DFT results

ScHO (#216) by diffusion Monte Carlo on cohesion (with LDA's fixed nodes) → DMC cohesive energy 5.36 eV per atom
AlSbOF4 (P21) by r²SCAN → volume 14 Å³/atom
Cd$_2$Na$_3$Cl$_7$ (#166) by DD-r2SCANH with spin-orbit coupling → bandgap difference (lowest direct − fundamental, DD-r2SCANH) 0.14 eV
CoFe$_3$Si$_4$ (#146) by r²SCAN → net magnetization 0.4 μB per atom
ULaSe$_5$ (#59) by r²SCAN → net magnetization 0.0 μB per atom
AuBa$_2$O$_3$Br (#63) by r²SCAN → net magnetization 0.0 μB per atom
Nb$_3$Ca$_2$CsO$_{10}$ (#123) by r²SCAN → density ρ 4.63 g/cm^3, cohesive energy (E$_{coh}$) 6.31 eV per atom
Ru$_2$CaAs$_2$ (#139) by r²SCAN → net magnetization 0.0 μB per atom
TaPbO$_4$ (#13) by r2SCAN+rVV10 → density ρ 9.32 g/cm^3, formation energy with respect to competing phases 36 meV/atom, cohesive energy (E$_{coh}$) 6.14 eV per atom
potassium ferrite (KFeO$_2$) (#122) by GGA-PBE → maximum local moment m$_{max}$ 3.20 μ_B, spontaneous magnetization 0.00 T, magnetic energy difference ΔE = E$_{other}$ − E$_{FM}$ (lowest-energy other order) -640 meV per magnetic atom [experiment: KFeO2 (Pbca): ordered moment = 3.91 μB (for Fe, neutron powder diffraction)]
Ni2BeH (I-4m2) by r²SCAN → net magnetization 0.0 μB per atom
TaCrCeO$_6$ (#8) by GGA-PBE → maximum local moment m$_{max}$ 2.14 μ_B, spontaneous magnetization 0.29 T, magnetic energy difference ΔE = E$_{other}$ − E$_{FM}$ (lowest-energy other order) 3 meV per magnetic atom
InPt (#12) by r²SCAN → formation energy -0.6 eV per atom
MnTl$_3$Br$_5$ (#15) by r2SCAN+rVV10 → volume 30 Å³/atom
α-NaFeO2-type SrHfN2 (R-3m) by r2SCANh → calculated direct band gap 1.83 eV, density ρ 8.58 g/cm^3, formation energy with respect to competing phases 14 meV/atom
AuPd$_2$RbS$_4$ (#65) by r2SCAN+rVV10 → density ρ 4.82 g/cm^3, formation energy with respect to competing phases 94 meV/atom, cohesive energy (E$_{coh}$) 3.72 eV per atom